According to r²SCAN, monoclinic GaAl₃N₃P (space group #8) ((010)-plane biaxial strain: -3%) has a cell parameter a of 11.80 Å, a lattice parameter b of 3.381 Å, a cell parameter along the c axis of 5.566 Å, a density of 3.756 g cm⁻³, an average nearest-neighbour interatomic distance of 1.940 Å and a min. P–1NN distance of 2.175 Å.
At the r²SCAN+SOC level, Hf2AlC (space group R3m) shows a near-Fermi-level density of states (DOS, window half-width ≈ 0.2 eV) of 0.275 states/eV per atom and an average vF of 5.710 10⁵ m/s.
At the HSE06 level, Al5P2As2Sb (space group R3m) shows a formation enthalpy of -0.6 eV/atom.
At the MS1 level, orthorhombic Ca₂HfOS₃ (space group #71) shows a hole effective mass (harmonic mean over directions) of 0.591 m_0.
According to r²SCAN0, GaAl2N3 (space group P3m1) (-2% uniaxial strain along [0001]) has a calculated band-gap energy of 5.5 eV. Measurements on GaAl2N3 (alloy, P63mc) find a band gap of 4.87 eV (film, optical transmittance and reflectance).
At the PBEsol level, rhombohedral CaCdPH (space group #166) shows a formation enthalpy of -0.6 eV/atom.
According to r²SCANh, trigonal SnSi₃ (space group #156) (at a pressure of 4 GPa) has a calculated band-gap energy of 0.5 eV.
According to HISS, hexagonal WCu (space group #194) (in the unit cell of NbCu) has a near-Fermi-level density of states (DOS, window half-width ≈ 0.2 eV) of 0.924 states/eV per atom and an average vF of 3.352 10⁵ m/s.
According to DD-RSH-CAM, orthorhombic Sr₂Ag₂AsPO₈ (space group #38) (ε = +2% along [010], all other strain components zero) (remark: doubtful: the differences between the cells may be largely numerical noise or rounding) has a calculated band-gap energy of 5.5 eV.
At the r²SCAN+D3(BJ) level, tetragonal HfNI (space group #129) (in the unit cell of ThNI) (remark: without LO-TO splitting) shows an ω_max(Γ) of 536 cm⁻¹.
According to PBEsol, hexagonal CaAuAs (space group #186) has a formation enthalpy of -0.9 eV/atom.
At the MACE-MPA-0 (machine-learned potential) level, VPd (space group Pmma) (-0.75% uniaxial strain along [100]) (remark: without LO-TO splitting) shows an ω_max(Γ) of 204 cm⁻¹.